Calculated properties

Cu2HfTe3 (C2/m), -3.6% uniaxial strain along [100], other dimensions held | BEEF-vdW | theoretical smallest valence-to-conduction band gap at the same k-point: 0.414 eV
CuGaO2 (Pna21), -2.4% uniaxial strain along [001] | CAM-B3LYP | theoretical smallest valence-to-conduction band gap at the same k-point: 4.508 eV | median optical excitation energy: 11.91 eV [observed: unstrained CuGaO2 (Pna21): band gap 1.47 eV (powder, diffuse reflectance absorption edge)]
CdZnSSe (P6₃mc), (101̄0) in-plane biaxial strain of +1% | r²SCAN0 | theoretical smallest valence-to-conduction band gap at the same k-point: 3.062 eV [observed: Cd0.5Zn0.5S0.5Se0.5 (wurtzite, P63mc): band gap 2.43 eV (film, 300 K, optical transmission)]
LuSeO₃F (P1̄), (001) in-plane biaxial strain of -0.5% | r2SCAN | theoretical smallest valence-to-conduction band gap at the same k-point: 4.711 eV
Ga₄Si₂TeSe (I4̄), 4 GPa | HSE06 | theoretical smallest valence-to-conduction band gap at the same k-point: 1.492 eV
rutile titanium dioxide (P4₂/mnm) | HSE03 | theoretical smallest valence-to-conduction band gap at the same k-point: 3.079 eV [observed: smallest direct gap 3.2 eV (rutile)]
C32H34N2O2S2 (P-1), at 3 GPa | SCC-DFTB+LJ (tight binding) | theoretical smallest valence-to-conduction band gap at the same k-point: 1.286 eV
C₂₂H₁₈N₂O₂S₄ (P2₁/c) | rVV10 | theoretical smallest valence-to-conduction band gap at the same k-point: 1.301 eV
SrCaY4O8 (Amm2) | mBJ | theoretical smallest valence-to-conduction band gap at the same k-point: 4.543 eV
La₄SnPbO₁₀ (P2/m), [010] axis strained uniaxially by +4.5% | HSE06 | theoretical smallest valence-to-conduction band gap at the same k-point: 2.569 eV | harmonic average of the effective mass of holes over crystal directions: 1.817 mₑ | ΔE vs. the undeformed cell: 19.28 meV atom⁻¹ | uniaxial stress (+ tensile, − compressive): 9.831 GPa
CdI2-type hafnium diselenide | rev-vdW-DF2 | theoretical smallest valence-to-conduction band gap at the same k-point: 1.391 eV [observed: smallest direct gap 2.02 eV (1T, reflectivity)]
Ag₂AlGaS₂Te₂ (C2) | BLYP | theoretical smallest valence-to-conduction band gap at the same k-point: 0.942 eV